Calculated properties

Calculations on the (100) surface plane of Ta-Cr-Ru compound Ta6CrRu (I4/mmm) (11.2 Å film) with r2SCAN yield an E_vac − E_F of 4.65 eV. With r2SCAN, we obtain for neutral antisite nickel on the arsenic sublattice (4-fold site) in Y2Ni4GeAs3 (P-4m2) (30-atom cell) a D(E) averaged from about 0.4 eV below to about 0.4 eV above E_F of 0.523 states/eV per atom. Calculations on a neutral ruthenium vacancy in Ti-Ru-Cu compound Ti5Ru4Cu (P4/m) (30-atom cell, from the pure elements) with PBEsol yield an energy of formation of 2.63 eV. With BEEF-vdW, we obtain for the Y-Cu-Zn-Ga compound Y3Cu9ZnGa5 (C2/m) (close pair) a D(E) averaged from about 0.4 eV below to about 0.4 eV above E_F of 0.498 states/eV per atom. With MACE-MPA-0 (machine-learned potential), we obtain for Sr2IrRhO8 (C2) a v_t (polycrystal) of 1.929 km/s and a Debye temperature Θ_D from the average sound velocity of 259.3 K. With mBEEF, we obtain for hR24-tungsten triboride a computed bandgap energy of 0.00 eV. With r2SCAN, we obtain for scandium incorporated on the lanthanum sublattice in LaSb5O12 (R-3m) (1 in 4) a substitutional energy of 2.65 eV. Calculations on the (100) surface plane of zirconium tantalum silicide (ZrTaSi) (P4/nmm) (3.8 Å film) with vdW-DF3-opt2 (remark: doubtful: it includes the strain energy of another functional's geometry) yield a surface energy per unit area of 2.54 J m-2. In experiments on LiAlSe2 (Pna21), the band gap is 3.6 eV (powder, optical band gap). Calculations on LiAlSe2 (lithium aluminum diselenide) (Pna21) with HSE06 yield a computed direct band gap of 4.171 eV. Calculations on a neutral Ga-on-Pt antisite in Ti3Pt2Ga (P4/mmm) (24-atom cell) with r2SCAN yield an average displacement of first-nearest-neighbor atoms away from the defect site of 0.007 angstrom and a maximum atomic displacement in the host lattice of 0.022 angstrom. Calculations on a (110)-oriented slab of GaN (gallium(III) nitride) (about 8 Å thick, with Sc for the outermost Ga) with PBEsol yield an E_vac − E_CBM of 2.50 eV. With PBEsol, we obtain for a (11-20) film of KNaGe2As2 (about 8 Å thick, with Ag for the outermost Na) (remark: doubtful: the cells may differ in a second way, such as a distortion that only some of them made, so their differences needn't come from the stated change) an E_vac − E_CBM of 2.89 eV. With PBEsol, we obtain for a Pb5Se2Te3(11-20) slab (R-3m) (8.9 Å film) an ionization potential of 4.74 eV. With r2SCAN, we obtain for chromium incorporated on the manganese sublattice in barium manganese nickel phosphide (BaMnNiP2) (I-4m2) (1 in 5) a substitutional energy of -0.02 eV. With r2SCAN, we obtain for the Mg-Zn-Al compound Mg3ZnAl (C2/m) a volume per atom of 19.9 Å³ per atom. Calculations on a RaAgPoF(100) slab (P4/nmm) (9.4 Å film) with HSE06 yield an average nearest-neighbor distance of 2.740 angstrom, a geometric slab thickness excluding atomic radii of 7.893 angstrom and a minimum nearest-neighbour distance of 2.574 angstrom. With r2SCAN, we obtain for neutral antisite zinc on the gallium sublattice (site 1 of 5) in Ca-Zn-Ga compound Ca2ZnGa7 (P-4m2) (30-atom cell) a D(E) averaged from about 0.4 eV below to about 0.4 eV above E_F of 0.236 states/eV per atom. With HSE06, we obtain for the Ag-Al compound Ag3Al7 (C2/m) (remark: doubtful: it includes the strain energy of another functional's geometry) an enthalpy of formation of 0.00 eV/atom. Calculations on the (100) surface plane of Co-Pd-Ni compound Co2Pd2Ni5 (C2/m) (20.5 Å film) with PBEsol yield a D(E) averaged from about 0.2 eV below to about 0.2 eV above E_F of 1.287 states/eV per atom, a spin polarization P close to the Fermi level of -75.98 % and a largest on-site spin moment of 2.092 μ_B. With PBEsol, we obtain for a neutral S vacancy (site 1 of 3) in MgCd3S3Se (P3m1) (32-atom cell, from the pure elements) an energy of formation of 3.57 eV. Calculations on a 2D sheet of NiTeS (P3m1) (4 layers) with r²SCAN+D3(BJ) yield a computed bandgap energy of 0.00 eV. With HSE06, we obtain for germanium incorporated on the indium sublattice (11-fold site) in Sr-Ag-In compound SrAg6In4 (P3) (1 in 12) a D(E) averaged from about 0.4 eV below to about 0.4 eV above E_F of 0.328 states/eV per atom. With PBEsol, we obtain for the (100) surface plane of copper iron antimonide (CuFeSb) (P4/nmm) (5.8 Å film) a computed bandgap energy of 0.00 eV. With r²SCAN+rVV10, we obtain for bismuth incorporated on the tin sublattice (6-fold site) in Sn4SbP2 (R-3m) (1 in 16) a D(E) averaged from about 0.4 eV below to about 0.4 eV above E_F of 0.304 states/eV per atom.